Within r2SCAN meta-GGA, beta-tin silicon is found to have an average volume per atom of 15.3 Å³ per atom. Experimentally, Si (Fd-3m) has a volume of 20.02 Å³/atom (300 K, diffraction).
Within SCAN, K3O8Ta [I-42m] (+1.6% (001) biaxial strain, out-of-plane dimension fixed) is found to have a hole eff. mass (directional harmonic avg.) of 4.153 mₑ.